Crystal	Space group	System	Functional	Volume [Å³/atom]	experiment
BSbO4	I41/amd, #141	-	r2SCAN+D3(BJ)	8.9	-
WMoS2Se2	Pm	-	rev-vdW-DF2	19.2	-
ordered GaSe0.5S0.5	P-6m2, #187	P-6m2 ordering, 0% unlike pairs	MACE-MPA-0+D3(BJ) (machine-learned potential)	23.4	-
Be2Zn3S3Se2	R3m	-	MACE-MPA-0+D3(BJ) (machine-learned potential)	18.6	-
fcc Co	-	-	SCAN	10.7	volume = 11.17 Å³/atom (diffraction)
ordered PdGe0.25Si0.75	Pm, #6	-3% equibiaxial strain in (010)	DFT-PBE	15.2	-
CoPd	P3m1	+2.4% uniaxial strain along [0001]	PET-OMat-S (machine-learned potential)	13.5	-
NaKO	F-43m, #216	-	MACE-MPA-0 (machine-learned potential)	19.1	-
MoTiN2	P3m1, #156	-	DFT-PBE	12.0	-
Sn3N4	I-43d, #220	-	r2SCAN+D3(BJ)+SOC	14.6	-
ordered Co2Sb0.75As0.25	P4mm, #99	-	SevenNet-l3i5 (machine-learned potential)	13.9	-
ZrTiN2	P4/mmm	+0.75% biaxial strain in the (100) plane	DFT-PBE	11.1	-
RuCoNiSi6	P3m1	-	DFT-PBEsol	13.4	-
MoSeTe	P3m1	P3m1 order with 7% unlike pairs	DFT (LDA)	22.1	-
Al2Sc2InYN6	C2, #5	-	DFT-PBE	11.4	-
CsSnClI2	P4/mmm	at 4 GPa	LAK	38.6	-
La2MgMoO6	R-3	-	MACE-MPA-0 (machine-learned potential)	13.0	-
Zr2NbSiO8	Cmmm	-	MACE-MPA-0 (machine-learned potential)	11.6	-
PtPdGe2	Pmn21, #31	-	DFT-PBEsol	16.0	-
VGaO4	Cmmm, #65	-	DFT-PBEsol	9.9	-
rock salt InP	-	-	DFT (LDA)	19.8	InP (F-43m): volume = 25.27 Å³/atom (diffraction)
rock-salt GeSe	Fm-3m	-	PET-MAD-S 1.6 (machine-learned potential)	22.4	GeSe (Pnma): volume = 22.91 Å³/atom (diffraction)
Al2FeF9	P-3m1, #164	+1% equibiaxial strain in (0001)	PET-OMat-S (machine-learned potential)	13.1	-
ordered NaTa0.5Nb0.5O3	R3, #146	+2% equibiaxial strain in (0001)	DFT-PBE	13.6	-